Computed values

Task: estimate the mBEEF result for the W-Mn-Ru compound W2MnRu3 (P4/mmm, tetragonal) (remark: not the ground state; doubtful).
Answer: net spin moment 0.4 μ_B/atom

Task: estimate the DFT (PBEsol) result for manganese ruthenium silicide (MnRuSi2) (P21, monoclinic).
Answer: net spin moment 0.2 μ_B/atom

Q: What does HSE06 hybrid DFT give for LaCoNb2O7Br (P4/mmm, tetragonal) (under biaxial strain of -1.5% in the (001) plane)?
A: The net spin moment is 0.2 μ_B/atom.

Task: estimate the r2SCAN meta-GGA result for the Ni-Cu-Co compound Ni6CuCo (P4/mmm, tetragonal).
Answer: net spin moment 0.7 μ_B/atom

Task: estimate the DFT-LDA result for the Fe-Pd compound Fe7Pd2 (P-3m1, trigonal).
Answer: net spin moment 2.1 μ_B/atom

Task: estimate the DFT (PBEsol) result for the Co-Cu compound CoCu (Pm-3m, cubic).
Answer: net spin moment 0.7 μ_B/atom

Q: What does PBEsol+SOC give for Fe3Co4Ge (P4/mmm)?
A: The net spin moment is 1.8 μ_B/atom.

Q: What does PBEsol+U give for Ni2SiO4 (Fd-3m) (+3% biaxial strain in the (001) plane)?
A: The net spin moment is 0.6 μ_B/atom.

Task: estimate the DFT-LDA result for the Co-Cu compound CoCu3 (Pm-3m, cubic) (↑↑↓↓ spin order).
Answer: net spin moment 0.0 μ_B/atom

Task: estimate the WC result for Ni5S (P-1) (on the lattice of Pd5S) (remark: doubtful: the cells may differ in a second way, such as a distortion that only some of them made, so their differences needn't come from the stated change).
Answer: net spin moment 0.4 μ_B/atom

In the lab, unstrained Fe0.5Ni0.5 (alloy, Fm-3m) shows a saturation moment per atom of 1.69 μB (experimental value quoted from Swartzendruber et al.).
Q: What does LDA (VWN) give for L10 NiFe (P4/mmm, tetragonal) (uniaxially strained by +2.25% along [110])?
A: The net spin moment is 1.6 μ_B/atom.

Q: What does r2SCAN meta-GGA give for lithium magnesium cobalt nitride (Li2MgCoN2) (R3m, rhombohedral) (remark: not the ground state)?
A: The net spin moment is 0.5 μ_B/atom.

Task: estimate the HISS result for SrMnGe (P4/nmm).
Answer: net spin moment 1.4 μ_B/atom

Q: What does optPBE-vdW give for Sr2V2O5 (Pmmm)?
A: The net spin moment is 0.2 μ_B/atom.

Task: estimate the DFT (PBEsol) result for full-Heusler ZrCo2Ga (under biaxial strain of -2% in the (001) plane).
Answer: net spin moment 0.2 μ_B/atom

Q: What does r2SCAN meta-GGA give for scandium manganese silver carbide (Sc2MnAgC) (P4/mmm, tetragonal) (applied [001]–[110] shear of +2.25%)?
A: The net spin moment is 0.0 μ_B/atom.

Task: estimate the r2SCAN meta-GGA result for TaWFe4 (P-3m1).
Answer: net spin moment 1.6 μ_B/atom

Task: estimate the HSE06 hybrid DFT result for iron indium germanide (Fe6InGe) (P4/mmm, tetragonal) (cell parameters taken from Fe6AlGe).
Answer: net spin moment 2.1 μ_B/atom

Task: estimate the HSE06 hybrid DFT result for strontium chromium sulfide (Sr3Cr2S8) (R-3m, rhombohedral).
Answer: net spin moment 0.2 μ_B/atom

Task: estimate the DFT (PBEsol) result for zirconium chromium antimonide (ZrCrSb) (Pnma, orthorhombic) (+1.6% [010] uniaxial strain, lateral dimensions fixed).
Answer: net spin moment 0.0 μ_B/atom

Task: estimate the TASK result for the Co-In compound Co7In (Fm-3m, cubic).
Answer: net spin moment 1.6 μ_B/atom

Task: estimate the SCAN+rVV10 result for WV2S2Se4 (P3m1, trigonal) (FM spin arrangement).
Answer: net spin moment 0.2 μ_B/atom

Task: estimate the rMS-RPBEl result for tin hafnium rhenium sulfide (SnHfReS6) (P3m1, trigonal).
Answer: net spin moment 0.1 μ_B/atom

Task: estimate the sX-LDA result for silver neptunium oxide (Ag3NpO4) (Fmmm, orthorhombic).
Answer: net spin moment 0.2 μ_B/atom